DFT results

When Ba₃SrNb₂O₉ (#194) is calculated with PET-OMat-S (machine-learned potential), the volume per atom is 17.3 Å^3/atom. Experiment gives Ba3SrNb2O9 (P63/mmc) a volume of 16.33 Å³/atom (diffraction).
We ran DFT (r2SCAN) on PtGe2 (Pnnm) and found that its length of lattice vector a is 5.762 angstrom, its unit cell dimension b is 6.215 angstrom, its unit cell dimension c is 2.971 angstrom, its density ρ is 10.62 g/cc, its average nearest-neighbor distance ⟨dNN⟩ is 2.506 angstrom and its min. NN distance for Pt is 2.518 angstrom. In the lab, PtGe2 (Pnnm) shows a = 5.779, b = 6.197, c = 2.914 Å (diffraction, on the paper's own axes).
We ran PBE+D3(BJ) on ScTaP₂Cl₂ (#10) and found that its ΔEf is -0.78 eV per atom.
When Tl₃AsS₃ (#160) (under +2.25% shear between [0001] and [112̄0]) is calculated with DFT (PBEsol) (remark: doubtful), the orientationally averaged electronic relative permittivity εr,∞ is 11.38 and the static refractive index n(0) averaged over directions is 3.374.
When Sb2WO6 (Aea2) (-1% biaxial strain in the (010) plane) is calculated with DFT (PBEsol) (remark: doubtful), the average electron effective mass is 1.08 m_0.
We ran PBEsol+D3(BJ) on AlB3N2P2 (Pmm2) and found that its volume per atom is 12.1 Å^3/atom.
When Na2SnAs2 (Ibam) is calculated with SCAN, the average electron effective mass is 0.53 m_0.
When Ga4SeS3 (Pm) is calculated with DFT (PBEsol), the softest optical mode frequency at q = 0 (negative if unstable) is 58.40 cm⁻¹.
When SrAl₂ZrO₆ (#123) is calculated with DFT (r2SCAN), the hole conductivity effective mass (directional harmonic mean) is 0.811 m_0.
We ran DFT (LDA) on Bi₂O₂Te (#160) and found that its computed Eg is 0.21 eV.
When cubic LaAlO3 (Pm-3m) (+2% biaxial strain in the (111) plane) is calculated with DFT (PBEsol), the E_strain is 12.06 meV per atom and the average of the two in-plane principal stresses (tension taken as positive) is 8.688 GPa.
When Si₃C (#160) (at p = 5 GPa) is calculated with DFT (PBEsol), the length of lattice vector a is 3.241 angstrom, the unit cell dimension c is 18.00 angstrom, the density ρ is 2.930 g/cc, the average nearest-neighbor distance ⟨dNN⟩ is 1.994 angstrom, the shortest Si–neighbor distance in the first coordination shell is 1.891 angstrom and the maximum first-shell bond length around silicon is 2.319 angstrom.
We ran MACE-MPA-0 (machine-learned potential) on Cu2AgSn (Fm-3m) (+2.25% biaxial strain in the (001) plane, other dimensions held) and found that its E_strain is 8.936 meV per atom and its average of the two in-plane principal stresses (tension taken as positive) is 3.741 GPa.
When BaFe2SnO6 (P4/mmm) (on the lattice of PbFe2SnO6) is calculated with DFT (PBE), the spin polarization around the Fermi energy is 5.68 % and the largest on-site spin moment is 2.785 Bohr magnetons.
When ordered W₀.₂₅Mo₀.₇₅SeTe (#6) (biaxially strained by +2.25% in the (001) plane) is calculated with HSEsol, the computed Eg^dir is 1.367 eV.
We ran DFT (PBE) on ordered Si₀.₅Ge₀.₅ (#8) and found that its length of lattice vector a is 13.16 angstrom, its unit cell dimension b is 3.969 angstrom, its unit cell dimension c is 9.714 angstrom, its density ρ is 3.786 g/cc, its average nearest-neighbor distance ⟨dNN⟩ is 2.405 angstrom and its lattice parameter β (conventional cell) is 119.5 deg.
When RuNiSi₂ (#4) is calculated with MACE-MPA-0 (machine-learned potential) (remark: without LO-TO splitting), the highest optical phonon frequency at Γ is 373 cm⁻¹.
We ran PBE+D3(BJ) on ordered MoS₁.₂₅Se₀.₇₅ (#8) and found that its shortest S–neighbor distance in the first coordination shell is 2.397 angstrom and its maximum first-shell bond length around sulfur is 2.407 angstrom.
We ran DFT (LDA) on ordered GaAs₀.₇₅Sb₀.₂₅ (#160) and found that its volume per atom is 23.9 Å^3/atom.
When 3R-MoSSe (R3m) (+3% uniaxial strain along [11-20]) is calculated with SevenNet-l3i5+D3(BJ) (machine-learned potential), the softest optical mode frequency at q = 0 (negative if unstable) is 169.9 cm⁻¹.
When NaCd2 (Fd-3m) is calculated with DFT (PBEsol), the volume per atom is 23.8 Å^3/atom.
We ran PBE+D3 on LiAlPI (#186) (biaxially strained by +2% in the (0001) plane) and found that its E_strain is 3.764 meV per atom and its average of the two in-plane principal stresses (tension taken as positive) is 1.146 GPa.
We ran PBE+D3(BJ) on Bi₂Te₂Se (#160) (+1.6% strain along [11̄00], no Poisson relaxation) and found that its computed Eg is 0.35 eV. Measurements on unstrained Bi2Te2Se (kawazulite, rhombohedral tetradymite-type, R-3m) find a band gap of 0.28 eV (295 K, infrared transmission).
When VCuBr₂F (#10) (at p = 5 GPa) is calculated with DFT (PBEsol), the volume per atom is 17.9 Å^3/atom.